At the DFT (r2SCAN) level, Li2PdAu in Fm-3m shows a calculated electronic band gap of 0.00 eV.

According to hybrid DFT (HSE06), Bi11La13O24Se12 in Amm2, #38 has a calculated electronic band gap of 2.77 eV.

According to DFT (r2SCAN), NiSi2YZn in I-4m2, #119 has a calculated electronic band gap of 0.00 eV.

At the hybrid DFT (HSE06) level, ZrTiO4 in C2/c shows a calculated electronic band gap of 4.74 eV. Experimentally, ZrTiO4 (alloy, Pbcn) has a band gap of 3.65 eV (diffuse reflectance at room temperature).

According to hybrid DFT (HSE06), MgBe7Te8 in P213 has a calculated electronic band gap of 2.76 eV.

According to G0W0 with spin-orbit coupling, CdNa4P2 in R-3m, #166 has a calculated electronic band gap of 1.94 eV.

At the hybrid DFT (HSE06) level, F3H4NZn in P-4m2, #115 shows a calculated electronic band gap of 6.20 eV.

According to DD-r2SCANH, B2Be2O5 in Cm, #8 has a calculated electronic band gap of 10.66 eV.

According to HSE06+D3, BrGaTe in Pnnm, #58 has a calculated electronic band gap of 2.91 eV.

At the DFT (r2SCAN) level, AgN5Pa2Th in R3m, #160 shows a calculated electronic band gap of 0.85 eV.

At the hybrid DFT (HSE06) level, AgZn2AuO4 in C2/m shows a calculated electronic band gap of 2.47 eV.

At the hybrid DFT (HSE06) level, wurtzite GeSi in P63mc, #186 shows a calculated electronic band gap of 0.97 eV. Measurements on Si0.5Ge0.5 (alloy, amorphous) find an optical gap of 1.43 eV (film, hydrogenated a-Si,Ge:H, about 50 at.% Ge, magnetron sputtered, Tauc plot).

At the hybrid DFT (HSE06) level, potassium magnesium hydride in Cmcm, #63 shows a calculated electronic band gap of 4.02 eV.

At the hybrid DFT (HSE06) level, baddeleyite-type TiO2 in P21/c shows a calculated electronic band gap of 3.91 eV. When TiO2 (phase not stated) is measured, the band gap is 3.05 eV (above 800 K).

At the hybrid DFT (HSE06) level, Lu4TiSn3O14 in R-3m shows a calculated electronic band gap of 4.60 eV.

At the hybrid DFT (HSE06) level, In2MoN4 in Fd-3m, #227 shows a calculated electronic band gap of 2.10 eV.